Computed values

inverse spinel magnesium indium sulfide [Imma] by SCAN -> a 7.641 Å, b 7.564 Å, lattice parameter c 10.698 Å
potassium trihydrogen selenite (KH3Se2O6) [Pbcn] by HSEsol -> volume per atom 13.1 A^3/atom
lead chromate (PbCrO4) [P21/c] by DFT-LDA -> E_form -1.90 eV atom⁻¹ [expt.: formation enthalpy = -225.2 kcal/mol (single crystal, 298 K)]
normal spinel magnesium aluminate by PET-OMat, Reuss's bound at 300 K, on a structure that the potential relaxed and DFT didn't -> K0 174 GPa [expt.: bulk modulus = 200 GPa (cubic spinel, Brillouin spectroscopy)]
barium manganite (BaMnO3) [P63mc] by DFT (PBE) -> Mn spin magnetic moment ms 2.20 μ_B [expt.: BaMnO3 (hexagonal, P63/mmc): ordered moment = 3 μB (for Mn, 1.8 K)]
rocksalt lanthanum monosulfide by rev-vdW-DF2 -> E_form -2.28 eV atom⁻¹ [expt.: formation enthalpy = -456 kJ/mol (298 K)]
EuGa2Se4 [Fddd] by DFT (PBEsol) -> volume per atom 25.2 A^3/atom [expt.: volume = 26.18 Å³/atom (diffraction)]
InCl3 [C2/m] by B3LYP (remark: it relaxed far from the starting structure) -> calculated Eg 5.24 eV
Ba2V4Te3O18 [C2/c], on the r2SCAN structure by r²SCANh -> calculated Eg 3.97 eV
Heusler Ru2SnTi by r²SCAN0 -> calculated Eg 1.45 eV
C40 chromium disilicide by rVV10 -> a 4.419 Å, lattice parameter c 6.373 Å [expt.: a = 4.422, c = 6.351 Å (hexagonal)]
cyanospinel potassium tetracyanomercurate by HSE06+D3 -> calculated Eg 7.48 eV
thenardite-type cadmium orthosilicate by optB88-vdW -> K0 120 GPa [expt.: bulk modulus = 119.2 GPa (single crystal, 298 K, single-crystal X-ray diffraction in a diamond-anvil cell to 9.51 GPa)]
Ba3O13V4 [C2/c] by B3LYP (remark: it relaxed far from the starting structure) -> calculated Eg 4.86 eV
tetragonal CsPb2Br5 [I4/mcm] by revPBE+D3, Reuss's bound, as under hydrostatic pressure -> K0 13 GPa [expt.: bulk modulus = 11.5 GPa (tetragonal layered, high-pressure diffraction)]
A15 niobium-tin by r²SCAN+D3 -> volume per atom 18.4 A^3/atom [expt.: volume = 18.64 Å³/atom (diffraction)]
GdIn3 [Pm-3m] by optB88-vdW (remark: in its own antiferromagnetic order) -> magnetization M 0.00 Bohr magnetons per atom
NaInSe2 [R-3m], on the r2SCAN structure by evGW0 -> calculated Eg 2.38 eV
gamma-CsPbI3 [Pnma], on the r2SCAN+rVV10 structure by HISS -> calculated Eg 2.46 eV
Re4Si7 [Cm] by HSEsol -> E_form -0.58 eV atom⁻¹
Ti3GeC2 [P63/mmc] by AM05 -> modulus of elasticity in shear (isotropic) 141 GPa, Young's modulus (isotropic average) 339 GPa, polycrystalline Poisson's ratio ν 0.204, second-order elastic constant C11 380 GPa, second-order elastic constant C12 97.8 GPa, second-order elastic constant C13 102 GPa [expt.: shear modulus = 142 GPa, Young's modulus = 340 GPa (300 K, ultrasonic pulse echo), Poisson's ratio = 0.19]
Heusler Co2SnTi [Fm-3m] by PBE+D3 -> volume per atom 13.6 A^3/atom [expt.: volume = 13.91 Å³/atom (diffraction)]
ZrSnS3 [Pnma] by rev-vdW-DF2 -> calculated smallest direct gap 0.90 eV [expt.: band gap = 1.16 eV (powder, optical measurement)]
tetragonal AuCl3Cs perovskite by HSE06 hybrid DFT -> volume per atom 32.9 A^3/atom [expt.: volume = 30.49 Å³/atom (diffraction)]